First-principles data

| Formula | System | experiment | Functional | V/N [A^3/atom] |
|---|---|---|---|---|
| cubic elpasolite Cs2NaYF6 | - | - | PET-OMAD-S (machine-learned potential) | 18.3 |
| fluorite CeO2 | 5 GPa | CeO2 (Fm-3m) at ambient pressure: volume 13.20 Å³/atom (diffraction) | PET-OMat-S (machine-learned potential) | 13.2 |